Calculated properties

Within DFT-LDA, MgGe2TiTe5 (P3m1) is found to have a V/N of 26 Å³/atom. Within PET-MAD-S 1.6 (machine-learned potential), In3GaP4 (Amm2) (+1.5% biaxial strain in the (001) plane) is found to have a V/N of 25 Å³/atom. gadolinium oxybromide (GdOBr) (P4/nmm) (-2% biaxial strain in the (001) plane) was studied in SevenNet-l3i5+D3(BJ) (machine-learned potential), where its V/N equals 20 Å³/atom. Measurements on RuS2 (Pa-3) at ambient pressure find a volume of 14.72 Å³/atom (diffraction). pyrite-type ruthenium disulfide (Pa-3) (at 6 GPa) was studied in DFT (PBEsol), where its V/N equals 14 Å³/atom.